P (Pa-3), at 6 GPa / HSE06+D3(BJ) / theoretical band gap 0.00 eV [experiment: P (black phosphorus, Cmce) at ambient pressure: band gap = 0.3 eV (direct)]
InAlNSb (P21/m) / PET-OMat-S (machine-learned potential) / formation energy -0.25 eV per atom
RuTiTaO6 (P42nm), (001) plane strained biaxially by -1.5% / DFT (r2SCAN) / volume 10.9 Å³ per atom
LaScGeN2O2 (P3m1) / DFT-PBEsol (remark: without LO-TO splitting) / highest zone-center phonon frequency 972 cm⁻¹
B8 MgTe, (0001) plane strained biaxially by +3% / PET-OMAD-S (machine-learned potential) / energy relative to the unstrained cell 13.40 meV/atom / mean in-plane stress, positive in tension 2.663 GPa
Mn2S3 (R-3c) / hybrid DFT (HSE06) / density of states within about 0.2 eV of the Fermi level 0.351 states/eV per atom / largest spin moment on one atom 3.485 μB
NaZrPO5 (C2/c), +3.6% biaxial strain in the (001) plane, other dimensions held / DFT (r2SCAN) (remark: doubtful) / hole mass (harmonic mean over directions) 0.897 m_e
Pt6Pd5Si (Cmmm) / PET-OMat-S (machine-learned potential) / bulk modulus 207 GPa
B2 IrAl (Pm-3m) / DFT (LDA) (remark: doubtful) / mean Fermi velocity 3.624 10⁵ m/s
SiO2 (Fd-3m) / TASK / theoretical smallest direct gap 8.426 eV [experiment: SiO2 (P42/mnm): optical gap = 8.75 eV (single crystal, 290 K, optical absorption threshold)]
Ta6Te (C2/c) / DFT (LDA) / density of states within about 0.4 eV of the Fermi level 0.709 states/eV per atom
BAl3SbAs3 (P3m1) / DFT (LDA) / volume 21.5 Å³ per atom
Ag3InSb2 (Cmcm) / PET-OMAD-S (machine-learned potential) / lowest optical phonon at the zone centre (negative if imaginary) 28.11 cm⁻¹
SrLaZn2Si2 (P-3m1), (0001) plane strained biaxially by +0.75% / DFT (LDA) / density of states within about 0.2 eV of the Fermi level 0.433 states/eV per atom
CI3F (Pnma), in the unit cell of CBr3F / HSE06+D3(BJ) / theoretical smallest direct gap 2.557 eV / hole mass (harmonic mean over directions) 0.749 m_e
Sc3CoAg2 (Cmmm) / hybrid DFT (HSE06) / formation energy -0.20 eV per atom